DFT results

| Formula | Symmetry | System | Method | Remark | Result | measured |
|---|---|---|---|---|---|---|
| PdSeO4 | C2/c, monoclinic | Ag replacing Pd (AgPd), 16.7% Ag | PBEsol | - | lattice constant a 7.942 Å; lattice constant b 6.255 Å; lattice constant c 7.739 Å; mean distance from the doped site to its 4 nearest neighbours 2.133 Å; change in volume per atom 0.294 % | - |
| CuNi2Ir | Pmmm, orthorhombic | - | PW91 | - | formation energy 0.05 eV per atom | - |
| MgZnO2 | P3m1 | (11-20) surface, 4.9 Å film | rigid-ion Morse (force field) | - | surface energy 1.27 J/m² | - |
| HfZrTiN3 | Imm2 | - | r2SCAN | - | formation energy -1.89 eV per atom | - |
| TiNbCa2O6 | P4/mmm, tetragonal | - | r2SCAN+rVV10 | doubtful: it includes the strain energy of another functional's geometry | formation energy -3.29 eV per atom | - |
| alpha-Th | - | (110) face, 7.0 Å film | WC | doubtful: it includes the strain energy of another functional's geometry | surface energy 1.39 J/m² | - |
| double perovskite ReLiBa2O6 | - | - | HSE06@PBE | - | computed band gap 3.42 eV | - |
| BiMn | P6_3/mmc, hexagonal | - | LDA | doubtful: it includes the strain energy of another functional's geometry | formation energy 0.49 eV per atom | formation enthalpy = -20.1 kJ/mol, or -0.104 eV/atom (NiAs type, 298 K) |
| HInO2 | Pmn2_1, orthorhombic | neutral In-site vacancy (VIn), 32-atom cell, from the pure elements | PBE | - | formation energy 8.89 eV | - |
| zinc-blende AlAs | - | (110) face, 4.1 Å film | r2SCAN | - | electron affinity 3.59 eV | AlAs (F-43m): electron affinity = 3.5 eV (300 K) |
| CdPb5Te6 | P-1, triclinic | neutral antisite Te on the Pb sublattice (TePb) (site 2 of 3), 24-atom cell, from the pure elements | PET-OMAD-S (machine-learned potential) | - | formation energy 1.26 eV | - |
| ordered Ge0.25Si0.75 | Pmm2, orthorhombic | neutral antisite Si on the Ge sublattice (SiGe), under +1% of biaxial strain in the (100) plane ({110} on the underlying cubic axes), 32-atom cell, Si-rich | PBEsol | - | formation energy 0.02 eV | - |
| α-GeS | - | 2D sheet, 2 layers | revPBE | - | electron affinity 3.28 eV | GeS (Pnma): electron affinity = 4.11 eV (photoemission ionisation energy minus band gap) |
| rock-salt MgSe | Fm-3m, cubic | (110) face, 9.7 Å film | PBE | - | ionization potential 4.82 eV | - |
| 2H β-GaSe | - | In replacing Ga (InGa), 1 in 16 | HSE06@PBE | doubtful | computed widest gap near the Fermi level 1.563 eV | undoped GaSe (P63/mmc): band gap = 2.0 eV |
| W4Mo3N7 | P-6m2 | - | MACE-MPA-0 (machine-learned potential) | - | bulk modulus 451 GPa | - |